{"formula": "monoclinic InAgSr", "sg": "No. 12", "xc": "HISS", "volume per atom [Å3/atom]": 28.4}
{"formula": "hexagonal Ga2Ni4HfY", "sg": "No. 187", "xc": "HSE", "volume per atom [Å3/atom]": 15.2}
{"formula": "TiPdS2", "sg": "R-3m", "xc": "HSE", "volume per atom [Å3/atom]": 18.2}
{"formula": "monoclinic TeSe2", "sg": "No. 12", "case": "+2% [001] uniaxial strain", "xc": "optB86b-vdW", "remark": "doubtful: it relaxed to a cell whose proportions differ from the given one's by over 8%", "volume per atom [Å3/atom]": 26.9}
{"formula": "cubic CuAg", "sg": "No. 221", "xc": "OFR2", "volume per atom [Å3/atom]": 14.1}
{"formula": "tetragonal Cu2Ru3AlCo2", "sg": "No. 107", "xc": "GGA-PBEsol", "volume per atom [Å3/atom]": 12.2}
{"formula": "orthorhombic NbTa2Ge6", "sg": "No. 21", "xc": "r²SCAN+rVV10", "volume per atom [Å3/atom]": 16.1}
{"formula": "ScCuTe2", "sg": "R3m", "xc": "MACE-MPA-0 (machine-learned potential)", "volume per atom [Å3/atom]": 26.9}
{"formula": "trigonal Nb2Li2Se3Te", "sg": "No. 156", "xc": "r²SCAN", "volume per atom [Å3/atom]": 19.4}
{"formula": "tetragonal In4AgAu", "sg": "No. 123", "xc": "GGA-PBEsol", "volume per atom [Å3/atom]": 23.4}
{"formula": "Ba4Sr6PdPt", "sg": "C2/m", "xc": "GGA-PBEsol", "remark": "doubtful: it relaxed to a cell whose proportions differ from the given one's by over 8%", "volume per atom [Å3/atom]": 47.2}
{"formula": "orthorhombic Zn2CuAu", "sg": "No. 59", "measured": "Zn2CuAu (Fm-3m): volume = 14.38 Å³/atom (diffraction)", "xc": "r²SCAN+SOC", "volume per atom [Å3/atom]": 14.0}
{"formula": "cubic AlSrF6", "sg": "No. 225", "case": "(001) biaxial strain, ε = +3.6%", "xc": "GGA-PBEsol", "volume per atom [Å3/atom]": 19.7}
{"formula": "trigonal Hg3SSe2", "sg": "No. 156", "case": "-0.8% [11-20] uniaxial strain", "xc": "PET-MAD-S 1.6 (machine-learned potential)", "volume per atom [Å3/atom]": 28.5}
{"formula": "tetragonal Co4Si", "sg": "No. 87", "xc": "HSE", "volume per atom [Å3/atom]": 11.4}
{"formula": "SrN6", "sg": "Fddd", "xc": "AM05", "volume per atom [Å3/atom]": 15.4}